| Formula | Symmetry | System | Theory | Remark | Result | measured |
|---|---|---|---|---|---|---|
| Ag₂ZnSnS₄ (silver zinc tin sulfide) | P4̄2c, #112 | - | PET-OMat-S (machine-learned potential) | - | formation enthalpy -0.40 eV atom⁻¹ | - |
| AgCuN₆Si₄ | P6̄m2, #187 | - | r2SCAN+rVV10 | - | m_e* 0.45 m_0 | - |
| AuSnSb (gold tin antimonide) | P3m1, #156 | - | PET-OMAD-S (machine-learned potential) | - | mean atomic volume 24.4 Å3/atom | - |
| BaGe3O4 | P-62c | - | r2SCAN | - | mean atomic volume 17.0 Å3/atom | - |
| Ga5Al2P3Sb4 | R3m | - | LDA | - | mean atomic volume 24.3 Å3/atom | - |
| VPt7 | Fm-3m | - | PBEsol | - | mean density of states in a window of roughly ±0.2 eV centred on E_F 1.412 states/eV per atom; electron spin polarization in an energy window around E_F 27.55 %; arithmetic mean of the Voigt and Reuss shear moduli 91.20 GPa; Hill-averaged Young's modulus 246.8 GPa; c11 371.7 GPa; c12 233.3 GPa | - |
| wurtzite CdTe | - | +1.5% [0001]/[112̄0] shear strain | PBEsol | - | m_e* 0.06 m_0 | unstrained CdTe (F-43m): electron mass = 0.11 m_e (density-of-states) |
| Ti₄NiGaN₂ (titanium nickel gallium nitride) | P6̄m2, #187 | -0.5% [11̄00] uniaxial strain | PBEsol | - | mean density of states in a window of roughly ±0.2 eV centred on E_F 0.706 states/eV per atom; E_strained − E_unstrained 0.277 meV atom⁻¹; applied uniaxial stress (σ > 0 for tension) -1.258 GPa | - |
| ordered Zr₀.₇₅Ti₀.₂₅O₂ | I4̄2m, #121 | +1.6% (001) biaxial strain | HSE06 | - | calculated smallest valence-to-conduction band gap at the same k-point 5.102 eV | - |
| Mg₅Y intermetallic | P4/mmm, #123 | - | MACE-MPA-0 (machine-learned potential) | - | formation enthalpy -0.03 eV atom⁻¹ | - |
| GeSi₁₃ | Cm, #8 | at 0.5 GPa | LDA | - | mean atomic volume 19.6 Å3/atom | - |
| A-type Y2O3 | P-3m1 | - | PBEsol | - | mean atomic volume 13.2 Å3/atom | Y2O3 (Ia-3): volume = 14.87 Å³/atom (diffraction) |
| FrCs₂Ag₃Sb₂ (francium cesium silver antimonide) | R3̄m, #166 | - | PBEsol | - | compression modulus 18 GPa | - |
| Mo₂NbSnS₈ (molybdenum niobium tin sulfide) | Amm2, #38 | -2.4% [001] uniaxial strain | HSE12 | - | calculated band gap 0.00 eV | - |
| As₃Ga₄In₃Sb₄ | R3m, #160 | +1.2% (0001) biaxial strain | r2SCAN | - | strain perpendicular to the (0001) plane -0.587 % | - |
| PbZnS2 | I-42d | - | r2SCAN+rVV10 | - | reciprocal of the direction-averaged inverse hole effective mass 0.856 m_0 | - |
| VMoCo₈ intermetallic | P4/m, #83 | - | BLYP | doubtful | magnetization M 0.83 μB per atom | - |
| Ru₇Co intermetallic | Fm3̄m, #225 | -0.8% (001) biaxial strain | PBEsol | - | mean atomic volume 12.9 Å3/atom | - |
| MgCdTe2 | Amm2 | - | HSE06 | - | calculated smallest valence-to-conduction band gap at the same k-point 2.183 eV; arithmetic mean of the Voigt and Reuss shear moduli 9.80 GPa; Hill-averaged Young's modulus 25.45 GPa; ν_H 0.298; longitudinal wave speed c_L in a polycrystal 2.716 km/s; polycrystalline transverse sound velocity 1.457 km/s | - |
| PtRe₃S₄Te₄ | R3m, #160 | - | r2SCAN | - | mean atomic volume 23.4 Å3/atom | - |
| Hf₂Se₄Te₂V | C2/m, #12 | - | LDA | - | magnetization M 0.16 μB per atom | - |
| NbNi₄Pd₂Zn intermetallic | P4̄m2, #115 | - | PBEsol | - | mean atomic volume 12.5 Å3/atom | - |
| Nb₆Al₂C (niobium aluminum carbide) | Immm, #71 | using the V₆Al₂C cell parameters | PBEsol | - | mean density of states in a window of roughly ±0.2 eV centred on E_F 0.581 states/eV per atom | - |
| AsCu₃Se₄ | Pmn2₁, #31 | using the Cu₃AsS₄ cell parameters | PBEsol | - | mean density of states in a window of roughly ±0.4 eV centred on E_F 0.351 states/eV per atom | - |
| RuZr₅N₅ (ruthenium zirconium nitride) | C2/m, #12 | ε = +3% along [100], all other strain components zero | r2SCAN | - | calculated band gap 0.00 eV | - |
| CaNi₂AlIn intermetallic | I4̄m2, #119 | - | r2SCAN | - | mean atomic volume 18.2 Å3/atom | - |
| ScTiNi intermetallic | P6̄2m, #189 | - | WC | - | mean density of states in a window of roughly ±0.2 eV centred on E_F 0.747 states/eV per atom | - |
| CNaO₅Pu | P6₃/mmc, #194 | +3.6% biaxial strain in (112̄0), no Poisson relaxation | r2SCAN | - | calculated band gap 2.00 eV | - |
| AgK₅O₂Se | P4/mmm, #123 | -1% [001] uniaxial strain | HSE06 | - | mean ε_trans 0.295 % | - |
| 9R-SZn | R3m, #160 | - | PET-OMat-S (machine-learned potential) | - | compression modulus 72 GPa | SZn (phase not stated): bulk modulus = 76.3 GPa |
| ScPdGa | P63/mmc | - | PBEsol | without LO-TO splitting | highest phonon wavenumber at q = 0 (without LO–TO splitting) 275 1/cm | - |
| Al3In3Se2S4 | P1 | - | PBEsol | without LO-TO splitting | highest phonon wavenumber at q = 0 (without LO–TO splitting) 398 1/cm | - |